| Formula | Space group | Case | Method | Volume [Å³/atom] | observed |
|---|---|---|---|---|---|
| PbTiO$_{2}$Se | P4/mmm | - | SevenNet-0 (machine-learned potential) | 16 | - |
| Cu2ZnO4 | I41/a | -0.5% biaxial strain in the (110) plane | PET-OMAD-S (machine-learned potential) | 10 | - |
| 3R-CuInO$_{2}$ | - | - | PET-OMat-S+D3(BJ) (machine-learned potential) | 14 | volume = 13.60 Å³/atom (diffraction) |
| indium lithium selenide InLi$_{3}$Se$_{2}$ | Cmme | at 0.5 GPa | MACE-MPA-0 (machine-learned potential) | 25 | - |